Q: What does PET-OMat-S (machine-learned potential) give for fluorite-type cobalt disilicide (biaxially strained by -4.5% in the (001) plane) (remark: without LO-TO splitting)?
A: The highest phonon wavenumber at q = 0 (without LO–TO splitting) is 370 cm^-1.

Task: estimate the PET-OMat-S (machine-learned potential) result for Pb2CuHgO4 (space group P4/mmm) (remark: without LO-TO splitting).
Answer: highest phonon wavenumber at q = 0 (without LO–TO splitting) 590 cm^-1

Q: What does DFT-PBEsol give for CuAu-ordered copper indium selenide (1 GPa) (remark: without LO-TO splitting)?
A: The highest phonon wavenumber at q = 0 (without LO–TO splitting) is 214 cm^-1.
In the lab, CuInSe2 (I-42d) at ambient pressure shows a highest zone-centre phonon of 212 cm⁻¹ (unpolarised far-infrared reflectivity).

Task: estimate the DFT-r2SCAN result for CoAl3 (space group P4/mmm) (+0.8% biaxial strain in the (001) plane) (remark: without LO-TO splitting).
Answer: highest phonon wavenumber at q = 0 (without LO–TO splitting) 323 cm^-1

Task: estimate the SevenNet-0 (machine-learned potential) result for EuNb$_2$O$_6$ (space group P4/mmm) (remark: without LO-TO splitting).
Answer: highest phonon wavenumber at q = 0 (without LO–TO splitting) 723 cm^-1

Q: What does MACE-MPA-0 (machine-learned potential) give for ordered Sn$_{0.625}$Si$_{0.375}$ (space group P$\bar{4}$3m) (remark: without LO-TO splitting)?
A: The highest phonon wavenumber at q = 0 (without LO–TO splitting) is 292 cm^-1.

Task: estimate the rSCAN result for ordered AlP$_{0.75}$As$_{0.25}$ (space group I$\bar{4}$2m) (remark: without LO-TO splitting).
Answer: highest phonon wavenumber at q = 0 (without LO–TO splitting) 434 cm^-1

Q: What does PW91 give for wurtzite GaAs (space group P63mc) (+1.5% uniaxial strain along [0001], other dimensions held) (remark: without LO-TO splitting)?
A: The highest phonon wavenumber at q = 0 (without LO–TO splitting) is 250 cm^-1.
When GaAs (P63mc) is measured, the highest zone-centre phonon is 267 cm⁻¹ (nanostructure, Raman scattering at room temperature).

Q: What does GFN1-xTB (tight binding) give for ordered In$_{0.25}$Ga$_{0.75}$As (space group Amm2) (biaxially strained by +1.5% in the (001) plane) (remark: without LO-TO splitting)?
A: The highest phonon wavenumber at q = 0 (without LO–TO splitting) is 229 cm^-1.

Q: What does rVV10 give for Ga$_2$NCl (space group P3m1) (remark: without LO-TO splitting)?
A: The highest phonon wavenumber at q = 0 (without LO–TO splitting) is 632 cm^-1.

Q: What does SevenNet-l3i5 (machine-learned potential) give for ordered InP$_{0.25}$As$_{0.5}$Sb$_{0.25}$ (space group R3m) (remark: without LO-TO splitting)?
A: The highest phonon wavenumber at q = 0 (without LO–TO splitting) is 301 cm^-1.

Q: What does PET-OMAD-S+D3(BJ) (machine-learned potential) give for Al4Se3S (space group P3m1) (remark: without LO-TO splitting)?
A: The highest phonon wavenumber at q = 0 (without LO–TO splitting) is 472 cm^-1.